With DFT-r2SCAN, we obtain for GeNS [Pbcn] a shear modulus of 49 GPa and a modulus of elasticity in tension of 118 GPa.
Calculations on Sr2Ni2Cu [P-3m1] with DFT-r2SCAN yield an atomic volume of 25.7 Å^3/atom.
Calculations on ordered Ga0.5Al0.5N [P3m1] with DFT-HSE06 yield a calculated direct band gap of 4.24 eV, a calculated band gap in the presence of spin-orbit coupling of 4.23 eV, a theoretical density of 4.76 g/cm³ and a signed distance to the hull of all other phases (positive above) of 8 meV per atom.
With DFT-r2SCAN, we obtain for Nd4Zn12PbSnGe4 [Pmm2] a direction-averaged CLTE at 300 K (full QHA with r2SCAN) of 22.8 10⁻⁶/K, a fraction of the positive contribution to thermal expansion canceled by modes with negative Grüneisen parameters at 300 K (r2SCAN) of 0.00 % and a Young's modulus × (r2SCAN average linear CTE at 300 K)² of 45.4 J/(m³ K²).
Calculations on TlReO4 (thallium perrhenate) [I41/a] with r²SCAN+rVV10 yield an atomic volume of 17.5 Å^3/atom. Measurements on TlReO4 (P21/c) find a volume of 18.22 Å³/atom (diffraction).
With DFT-r2SCAN, we obtain for indium tin oxide (In7SnO12) [R-3] an atomic volume of 13.3 Å^3/atom.
Calculations on ScPt2In [Fm-3m] with DFT-PBEsol yield a formation energy of -0.92 eV atom⁻¹.
Calculations on NF3 (nitrogen trifluoride) [I-43m] with BSE on r²SCAN yield a fluorine K-edge XANES linear dichroic signal of 0.00 Mb and an energy of the first F K-edge peak below the conduction band minimum (BSE) of 8.4 eV.
With DFT-HSE06, we obtain for WP6F18 [R-3] a calculated direct band gap of 5.50 eV.
With Boltzmann equation in r²SCAN, we obtain for LiMgAlF6 [P-31c] (temperature: 300) an average lattice thermal conductivity at 300 K (r2SCAN) of 7.5 W/(m·K), a lowest directional κL at 300 K (r2SCAN, phonon BTE) of 7.43 W/(m·K), a ratio of maximum to minimum directional lattice thermal conductivity at 300 K from the Boltzmann transport equation with the r2SCAN functional of 1.02, an average relative linewidth ⟨Γ/ω⟩ at 300 K from the r2SCAN phonon Boltzmann equation of 1.90 % and a fraction of the phonon thermal conductivity carried by interband tunneling at 300 K (r2SCAN BTE) of 10.00 %.
With DFT-r2SCAN, we obtain for LuInSe2 [R-3m] an atomic volume of 27.5 Å^3/atom.
Calculations on PbCuGe2O6 [P21/c] (temperature: 300) with Boltzmann equation in r²SCAN+U yield a mean relative phonon linewidth at 300 K (r2SCAN+U) of 3.3 % and a coherence fraction κC/κL at 300 K (r2SCAN+U, BTE) of 27.40 %.